Simulation summary

We ran optB86b-vdW on rhodochrosite (MnCO3) (R-3c) and found that its bulk modulus B is 106 GPa. Measurements on MnCO3 (R-3c) find a bulk modulus of 107 GPa (calcite structure, powder, 300 K, high-pressure energy-dispersive XRD).
We ran r2SCANh on karrooite (Ti<sub>2</sub>MgO<sub>5</sub>) and found that its bulk modulus B is 184 GPa. Measurements on it find a bulk modulus of 158 GPa (karrooite, pseudobrookite type, disordered cations, isothermal, K' fixed at 4, high-pressure X-ray diffraction).
When B20 FeSi is calculated with revTPSS, the bulk modulus B is 247 GPa. As measured, FeSi (P213) has a bulk modulus of 178 GPa (X-ray diffraction in a diamond anvil cell).
We ran optB88-vdW on skutterudite Os<sub>4</sub>CeP<sub>12</sub> and found that its bulk modulus B is 168 GPa. Experimentally, it has a bulk modulus of 150 GPa (filled skutterudite, LaFe4P12 type, x-ray diffraction).